DFT results

| Crystal | Space group | Case | Theory | Magnetic moment [μB/atom] | observed |
|---|---|---|---|---|---|
| orthorhombic InCo6Mn5 | Cmmm | - | r2SCAN | 1.68 | - |
| monoclinic Ni3Co7Fe2 | Cm | - | HSE06 | 1.82 | - |
| monoclinic MnAt2 | C2/m | - | rVV10 | 0.00 | - |
| cubic CuCo4Ti | F-43m | at the lattice parameters of TiCo4Pt | rev-vdW-DF2 | 0.71 | - |
| tetragonal Al3Co4Ge | P4/mmm | at 10 GPa | PBEsol | 0.14 | - |
| tetragonal MnLaC2 | P41 | - | PBEsol | 0.50 | - |
| tetragonal CuAuPt4Co2 | P4mm | - | HSE12 | 0.71 | - |
| monoclinic CoCuSb2O7 | C2 | at 8 GPa | r2SCAN | 0.36 | - |
| tetragonal IrCeGe3 | I4mm | - | MS1 | 0.19 | - |
| trigonal Re2Mo2S3Te5 | P3m1 | at 2 GPa | HSE03 | 0.07 | - |
| cubic SnCo2Mn | Fm-3m | - | r2SCAN | 1.30 | saturation moment per atom = 1.27 μB (saturation magnetisation) |
| hexagonal FeGe | - | - | LDA | 0.59 | FeGe (cubic B20, P213): saturation moment per atom = 0.5 μB |